With r²SCAN, we obtain for NiCoNbTiSi2 [Pmc2_1] a net spin moment of 0.0 μ_B/atom. With r²SCAN, we obtain for cubic spinel Zn2GeO4 [Fd-3m] a modulus of rigidity (G) of 75 GPa and an elastic modulus (E) of 199 GPa. With r²SCAN, we obtain for Pd4Y4Lu3 [I4/mmm] a ρ of 8.31 g/cm^3, an E_hull (compound itself excluded from the hull) of 52 meV per atom, a cohesive energy (E_coh) of 4.82 eV per atom and a N(EF) of 0.67 per eV per atom. With PBEsol ΔSCF, scaled to measurement, we obtain for CaZnC2O6 [P-42_1m] a predicted lowest Ce³⁺ 4f → 5d excitation energy of 3.25 eV. With r²SCAN, we obtain for Pa2CaCO4(11-26) [R-3m] an E_surf of 1.1 J/m². Calculations on TcBaO3 [P6_3/mmc] with r²SCAN yield a ΔHf of -2.4 eV per atom. With HSE, we obtain for orthorhombic TiLaO3 a calculated lowest direct bandgap of 1.84 eV. Experiment gives it a band gap of 0.2 eV (orthorhombic perovskite, Mott gap). Calculations on MAB phase AlMo2B2 with DFT-LDA yield a ΔHf of -0.5 eV per atom. With r²SCAN, we obtain for Zr3GaN2 [P6_3/mmc] a modulus of rigidity (G) of 114 GPa and an elastic modulus (E) of 283 GPa. With r²SCAN+rVV10, we obtain for SnSr3O [P6_3/mmc] a volume of 28 Å³ per atom. Calculations on Lu in dilute solid solution in Mo2C [Pbcn] with r²SCAN yield a Mo-site substitutional solution enthalpy of Lu of -0.35 eV, a solution energy of Lu on the Mo site at saturation of 0.85 eV and a Lu_Mo defect relaxation volume ΔV_rel of 6.2 Å3. Calculations on Ta3GaAg4O12(0001) [R-3] with r²SCAN yield an E_surf of 1.1 J/m². With HSE, we obtain for Ga2InO3N [C2/m] a volume of 12 Å³ per atom. Calculations on a neutral missing O atom in CdSiO3 [P-1] with r²SCAN yield a change in net magnetic moment per vacancy of 0.00 Bohr magnetons. Calculations on Nb3SiSe6 [Pnma] with r²SCAN+rVV10 yield a volume of 22 Å³ per atom. With rev-vdW-DF2, we obtain for FrCsS [P4/nmm] a ρ of 4.74 g/cm^3 and an E_hull (compound itself excluded from the hull) of 15 meV per atom. Calculations on Hf7CaS12 [C2/m] with r²SCAN yield a ΔHf of -1.8 eV per atom. With r²SCAN, we obtain for TiAl3-type Ga3Ta a modulus of rigidity (G) of 94 GPa and an elastic modulus (E) of 231 GPa. Calculations on Zr3MoSi4O16 [Pmm2] with r²SCAN (remark: the magnetic order is undecided) yield a net spin moment of 0.1 μ_B/atom. With r²SCAN, we obtain for DyOF [P4/nmm] (remark: 4f moments left out) a net spin moment of 0.0 μ_B/atom. Calculations on Al3Cu4 [R-3] with r²SCAN yield a net spin moment of 0.0 μ_B/atom. Calculations on In7YO12 [R3] with r²SCAN yield a ρ of 6.94 g/cm^3, an E_hull (compound itself excluded from the hull) of 33 meV per atom and a cohesive energy (E_coh) of 4.82 eV per atom. Calculations on Li8P2Se [Immm] with HSE yield a net spin moment of 0.0 μ_B/atom. With r²SCAN, we obtain for TiTaPb [P4/nmm] a net spin moment of 0.0 μ_B/atom.